Computed values

Calculations on Cs2Ge2Br3Cl3 in P3m1 with DFT-HSE06 yield a computed least direct gap of 4.33 eV. With DFT-HSE06, we obtain for gallium monoxide (GaO) in Pnnm a computed least direct gap of 2.92 eV. Calculations on TlNdS2 in R-3m with DFT-HSE06 (remark: 4f levels left out) yield a computed least direct gap of 3.01 eV. Calculations on TlCaI3 in R-3 with DFT-HSE06 yield a computed least direct gap of 4.13 eV and a computed band gap with spin-orbit coupling of 3.72 eV. With DFT-HSE06, we obtain for lead zinc tungstate (Pb2ZnWO6) in R3 a computed least direct gap of 3.97 eV. Calculations on potassium peroxide (K2O2) in C2/m with DFT-HSE06 yield a computed least direct gap of 4.25 eV. With DFT-HSE06, we obtain for scheelite holmium orthovanadate (remark: 4f levels left out) a computed least direct gap of 4.31 eV. Experimentally, HoVO4 (I41/amd) has a band gap of 3.79 eV (optical absorption). With DFT-HSE06, we obtain for molybdenum(VI) oxide (MoO3) in R3c a computed least direct gap of 3.88 eV. Experiment gives MoO3 (orthorhombic alpha-MoO3, Pnma) a smallest direct gap of 3.2 eV (nanostructure, diffuse reflectance spectroscopy). Calculations on BiScBr6 in R3 with DFT-HSE06 yield a computed least direct gap of 4.29 eV. With DFT-PBEsol, we obtain for scandium niobate (ScNbO4) in I4_1md a computed least direct gap of 2.93 eV. In experiments on ScNbO4 (monoclinic wolframite-type, P2/c), the band gap is 4.8 eV (powder, UV-vis diffuse reflectance). Calculations on Ca(OH)2 in P-3m1 with HSE06+D3 yield a computed least direct gap of 6.18 eV, a density of 2.36 g/cm³ and an energy above competing phases of -43 meV/atom. As measured, Ca(OH)2 (P-3m1) has a density of 2.23 g/cm³ (portlandite). Calculations on 2H-molybdenum ditelluride with DFT-HSE06 yield a computed least direct gap of 1.41 eV. In experiments on it, the smallest direct gap is 1.06 eV (spectroscopic ellipsometry).